| crystal | symmetry | system | theory | theoretical band gap E_g [eV] | experiment |
|---|---|---|---|---|---|
| ZrRuN2(11-20) surface | R-3m, #166 | 8.3 Å film | DFT-PBEsol | 0.00 | - |
| CdHgSSe | R3m | - | PBE+D3 | 0.00 | - |
| In3PAs2(11-20) surface | P3m1, #156 | 4.3 Å film | HSEsol | 2.21 | bulk In3PAs2 (alloy, F-43m): band gap = 0.7 eV (0 K, transmission edge and photoluminescence) |
| TiNbGe2 | Cmmm | - | RPBE | 0.00 | - |
| GaInAsSb | P3m1 | (11-20) surface, 6.5 Å film | DFT-PBE | 0.73 | - |
| ordered In0.5Al0.5P | P3m1, #156 | - | TPSS | 1.57 | In0.5Al0.5P (alloy, F-43m): smallest direct gap = 2.69 eV (film, 5 K) |
| Ta2O5(010) surface | Pmmn, #59 | 19.7 Å film | optB86b-vdW | 1.01 | bulk Ta2O5 (phase not stated): band gap = 3.9 eV |
| InAlO3(10-10) surface | P6_3/mmc, #194 | 11.3 Å film | PBE0@PBE | 3.68 | - |
| InBP2(11-20) surface | R3m, #160 | 3.6 Å film | DFT-PBEsol | 1.17 | - |
| WSeTe | P-3m1, #164 | 2D sheet, 3 layers | GLLB-SC | 0.42 | - |
| Ge2SbBiS5 | P3m1, #156 | - | rev-vdW-DF2 | 0.52 | - |
| CuPt-ordered InAs0.5Sb0.5(11-20) surface | - | 8.9 Å film | DFT-PBEsol | 0.72 | InAs0.5Sb0.5 (alloy, zinc blende, F-43m): band gap = 0.11 eV (film, 5 K, magneto-infrared transmission) |
| BN | F-43m | - | LAK | 5.50 | band gap = 6.4 eV (zincblende, 300 K, indirect) |
| β-SnF2 | P212121 | - | DFT-PBEsol | 3.16 | - |
| ordered Sb2Se0.5Te2.5 | Cm, #8 | 2D sheet, 2 layers | PBE0@PBE | 1.01 | - |
| ordered Mg0.2Zn0.8S0.2Se0.8(11-20) surface | R3m, #160 | 6.0 Å film | DFT-HSE06 | 3.14 | - |